First-principles data

- cubic Co<sub>2</sub>FeSi (Fm-3m, No. 225): LDA density of states within about 0.4 eV of the Fermi level 1.231 states/eV per atom, spin polarisation near the Fermi level -65.35 %, largest spin moment on one atom 2.606 μB [lab value: ordered moment 2.6 μB (L2_1 full Heusler, for Fe, 300 K, XMCD at L2)]
- rhombohedral Sr<sub>3</sub>Cr<sub>2</sub>O<sub>8</sub> (R-3m, No. 166), neutral vacancy on the O sublattice (VO) (2-fold site), 26-atom cell: r²SCAN mean outward shift of the defect site's first shell of neighbours 0.114 Å, largest shift of a host atom 0.114 Å
- orthorhombic Ba<sub>5</sub>Sn<sub>2</sub>Bi (Fmmm, No. 69): r2SCAN+rVV10+SOC density of states within about 0.4 eV of the Fermi level 0.457 states/eV per atom
- HfZr2NbN4 (P4/mmm), Bi substituting for Zr, 1 in 8: HSE06 density of states within about 0.4 eV of the Fermi level 0.278 states/eV per atom
- Mg2Pt3Pd8 (P-1), (010) surface, 11.8 Å film: rev-vdW-DF2 work function 4.54 eV
- monoclinic Ca<sub>2</sub>YAgSe<sub>4</sub> (P2/m, No. 10): optB86b-vdW theoretical widest gap near the Fermi level 0.781 eV, theoretical gap between filled and empty levels 0.781 eV
- trigonal Al<sub>2</sub>WO<sub>6</sub>(11-20) surface (P-31m, No. 162), 4.8 Å film: HSE06 theoretical smallest direct gap 4.762 eV
- monoclinic ordered HgS<sub>0.6</sub>Se<sub>0.4</sub>(100) surface (C2, No. 5), 14.2 Å film: HISS+SOC theoretical band gap 1.69 eV